DFT results

compound  space group  case  measured  theory  remark  result
Fe  Fm-3m  -  Fe (Im-3m): longitudinal speed of sound = 5.85 km/s (293 K, isotropic solid); Fe (bcc, Im-3m): transverse speed of sound = 3.25 km/s (298 K); Fe (α, Im-3m): Debye temperature = 467 K (bulk)  PET-OMAD-S (machine-learned potential)  -  aggregate compressional wave velocity VP 7.743 km/s; polycrystalline transverse sound velocity 4.584 km/s; θD from elastic constants 705.0 K
ZnAl2O4 spinel  Fd-3m  under uniaxial strain of -0.75% in the [111] direction  unstrained ZnAl2O4 (Fd-3m): refractive index = 1.805 (at 589 nm)  HSE06+BSE  -  BSE refractive index at 589 nm 1.832
cubic ZnO2  -  under biaxial strain of +1% in the (110) plane  -  DFT-PBEsol  -  static k value 10.9
InGa5BP7  R3m  -  -  PET-OMAD-S (machine-learned potential)  -  lowest ω_opt(Γ) (< 0 if imaginary) 39.87 cm⁻¹
AlGa2B6  R-3m  -  -  DFT-HSE06  -  computed E_gap 0.00 eV
CuAl2-type FeSn2  -  -  -  PBEsol+DMFT  not the ground state  highest long-lived on-site d-electron moment in the paramagnetic (PM) phase 1.438 μB; maximum equal-time d-shell moment 2.147 μB; quasiparticle mass enhancement 3.919
GeSi10C  P3m1  -  -  SG4  -  lowest ω_opt(Γ) (< 0 if imaginary) 59.85 cm⁻¹
LaCoSi2  Cmcm  -  -  rVV10  -  mean density of states in a window of roughly ±0.2 eV centred on EF 0.573 states/eV per atom; spin polarisation in the vicinity of the Fermi level 21.52 %; maximum local spin moment 0.517 μB
PtAgCu  I4mm  -  -  DFT-HSE06  doubtful  average electron speed at the Fermi level 11.04 10⁵ m/s
RbMgRhH6  F-43m  -  -  TPSSh  -  computed E_gap 4.05 eV
HfZr5AuSn  Pmm2  -  -  DFT (LDA)  doubtful: it includes the strain energy of another functional's geometry  formation enthalpy -0.41 eV per atom
RuAl2  Fddd  under biaxial strain of -3% in the (001) plane  -  N12-SX  -  cell volume per atom 13.0 A^3/atom